DFT results

## titanium difluoride (TiF₂) (space group R3m)
r²SCAN+D3(BJ) results
volume: 11.4 Å³ per atom
measured: TiF2 (Fm-3m): volume = 11.42 Å³/atom (diffraction)

## Pt₃SO₅ (space group R3)
rVV10 results
volume: 13.3 Å³ per atom

## Pb₃MgSeTe₃ (space group Amm2)
HSE results
volume: 32.1 Å³ per atom

## CuGeNS (space group P6₃mc)
SevenNet-0 (machine-learned potential) results
volume: 19.5 Å³ per atom

## SnSeS (space group P2/m)
rVV10 results
volume: 25.3 Å³ per atom

## Li₃Co₄Ni₂Ge₃ (space group Imm2)
HISS results
volume: 10.4 Å³ per atom

## silicon diselenide (SiSe₂) (space group Ibam), at 6 GPa
HSE06+D3 results
volume: 22.4 Å³ per atom
measured: SiSe2 (Ibam) at ambient pressure: volume = 28.28 Å³/atom (diffraction)

## Ag₂SnGeAs₂ (space group P1)
MACE-MPA-0 (machine-learned potential) results
volume: 23.5 Å³ per atom

## Ga₂GeSe (space group I4̄2d), at 4 GPa
r²SCAN results
volume: 22.4 Å³ per atom

## ZrGe (space group Cmcm)
OFR2 results
volume: 18.5 Å³ per atom

## SrYAu₂Zn₂ (space group P3̄m1)
r²SCAN results
volume: 22.9 Å³ per atom

## TiTaPtAl₅ (space group Pmm2)
PET-OMat-S (machine-learned potential) results
volume: 15.8 Å³ per atom

## La₂ZnGa₃Al₄ (space group P4̄m2)
vdW-DF3-opt1 results
volume: 19.9 Å³ per atom

## Cu₂CoIrS₄ (space group Pm)
N12 results
volume: 16.8 Å³ per atom

## BaMgGeSe₄ (space group P4/nbm)
PET-OMAD-S+D3(BJ) (machine-learned potential) results
volume: 28.2 Å³ per atom

## Zn₂STe (space group R3m)
HSE results
volume: 24.3 Å³ per atom